Crystal	Space group	Case	Theory	Result	lab value
anhydrite (calcium sulphate)	-	-	r²SCAN	volume 12.7 Å³ per atom	volume = 12.72 Å³/atom (diffraction)
Ge in Si(001) under −1.5% strain exposed to H at Δμ_H = −0.08 eV	-	-	VASP (PBE)	surface energy 0.306 J/m²; clearing potential -0.934 eV; mean surface stress 0.377 N/m; distance to a phase boundary 0.020 eV; segregation energy -0.0263 eV	-
CaMg2F6	P-31m	-	r²SCAN	density 3.02 g/cm³; energy above competing phases 24 meV/atom; cohesive energy 5.14 eV/atom	-
cesium barium indium telluride CsBaInTe3	Cmcm	-	r²SCAN+rVV10	formation energy -1.27 eV per atom	-
BaW2P2	I4/mmm	(001) surface	GGA-PBE	surface energy 0.57 J/m²	-
Ca4GeN4	P-43n	-	HSE	calculated band gap 3.79 eV	-
LiErO2	I41/amd	-	the free ion's multiplets	free f ion's effective moment at 300 K 9.6 μB	-
La2TeI2	R-3m	-	r²SCAN+rVV10	formation energy -1.73 eV per atom	-
Cu4AuSc5O10	C2/m	-	HSE	net magnetic moment 0.00 μB per atom	-
lithium tungsten phosphide LiW2P3	P6_3/mmc	non-spin-polarized	GGA-PBE	volume 15.5 Å³ per atom	-
Ce(HPO3)2	P-3m1	-	r²SCAN+rVV10	formation energy -2.27 eV per atom	-
Ba-Cu-Ga compound BaCu2Ga	R-3m	-	GGA-PBE	volume 23.1 Å³ per atom	-
In2AsP with a thickness of 1 µm and a doping concentration of 2 × 10¹⁵ cm⁻³	-	-	PBE bands matched to HSE06, with golden-rule ionisation and PBE phonon scattering in an energy-diffusion equation	field at which holes ionise 10⁴ times per cm 0.327 MV/cm	-
β-Na2ThF6	-	-	r²SCAN	volume 13.1 Å³ per atom	-
K3AsSe3	P2_13	-	r²SCAN+rVV10	formation energy -1.07 eV per atom	-
ringwoodite (magnesium orthosilicate)	-	-	r²SCAN	bulk modulus 192 GPa	bulk modulus = 185 GPa (ringwoodite (γ, spinel), 298 K)